1. trigonal Mn2NiO3 (P-3m1): DFT-PBE largest on-site spin moment 3.950 μ_B
2. tetragonal FeCo3 (P4/mmm), (100)-plane biaxial strain: +2%, cell clamped out of plane: DFT-PBE total magnetic moment per atom 1.92 Bohr magnetons per atom
3. orthorhombic K3VO3F2 (Fmm2): PBE+U largest on-site spin moment 0.000 μ_B
4. zinc aluminate spinel, (001)-plane biaxial strain: +3%, cell clamped out of plane: GLLB-SC (remark: doubtful) harmonic mean of the directional hole effective masses 1.018 m0
5. BaMnSb2 (I4/mmm): DFT-PBEsol heat of formation -0.53 eV atom⁻¹
6. triclinic Ag6TiV2F18 (P1): PBE+U unit-cell parameter a 5.384 Å, lattice parameter b 9.640 Å, c-axis lattice parameter 9.794 Å
7. orthorhombic TiMo2ReS8 (Pmm2), -0.5% equibiaxial strain in (010): GFN1-xTB (tight binding) density of states N(E) averaged over approximately EF ± 0.4 eV 0.584 states/eV per atom
8. rhombohedral InGaSe2 (R3m), +3.6% [11-20] uniaxial strain: PBE+D3(BJ) unit-cell parameter a 3.901 Å, c-axis lattice parameter 24.10 Å, mass per unit volume 5.257 g/cm3, average nearest-neighbor distance ⟨dNN⟩ 2.568 Å, shortest center-to-vertex distance in the Ga coordination polyhedron 2.511 Å, longest Ga–X distance (X = first-shell neighbor) 2.618 Å
9. MgZn3O4 (Cc), -3% biaxial strain in the (001) plane: HSE06@PBE calculated Eg 3.15 eV [experiment: Mg0.25Zn0.75O (alloy, wurtzite, P63mc): band gap 3.8 eV (film, 300 K, optical absorption)]
10. orthorhombic CsFeS2 (Immm), +3% equibiaxial strain in (001): DFT-PBE calculated minimum vertical band gap 1.008 eV
11. trigonal GaAl2PAs2 (P3m1), +1% equibiaxial strain in (0001): PET-OMat-S (machine-learned potential) mean atomic volume 23.0 Å^3/atom
12. silicon-XII: GFN1-xTB (tight binding) G_Hill 44.66 GPa, E_Hill 111.0 GPa, ΔE relative to the 2H diamond structure 159.7 meV atom⁻¹, VRH Poisson's ratio 0.242, Vickers hardness predicted by an empirical model 6.744 GPa, polycrystalline longitudinal elastic wave velocity vl 7.485 km s⁻¹ [experiment: Si (Fd-3m): shear modulus 65.97 GPa (298 K), Poisson's ratio 0.22 (298 K), microindentation hardness 11.27 GPa, longitudinal speed of sound 8.95 km/s (298 K, isotropic average from elastic moduli); Si (phase not stated): Young's modulus 160 GPa (membrane material)]
13. monoclinic Zr2TiSnTe8 (P2/m): MACE-MPA-0 (machine-learned potential) mean atomic volume 33.4 Å^3/atom
14. NiCu (Cmmm): DFT-PBEsol mass per unit volume 9.353 g/cm3, average nearest-neighbor distance ⟨dNN⟩ 2.420 Å, unit-cell parameter a 2.582 Å, lattice parameter b 4.093 Å, c-axis lattice parameter 4.106 Å, average Ni-site bond length (14 nearest neighbors) 2.582 Å
15. CsCl-type ruthenium monosilicide (Pm-3m), at 12 GPa: PET-MAD-S 1.6 (machine-learned potential) (remark: without LO-TO splitting) ω_max(Γ) 288 cm-1
16. tetragonal barium titanate: PBE+SOC energy relative to the Amm2 phase 2.47 meV atom⁻¹